Calculated properties

compound; symmetry; functional; average volume per atom [Å^3/atom]; expt.
AgZn₂AlO₄; #31; r2SCAN; 12.2; -
Ba₃SiO₅; #140; HSE06; 16.7; volume 16.62 Å³/atom (diffraction)
FeSc₁₇Ir₆O₃₆; #1; r2SCAN; 11.7; -
Hf₄MnZn₃; #123; r2SCAN; 17.1; -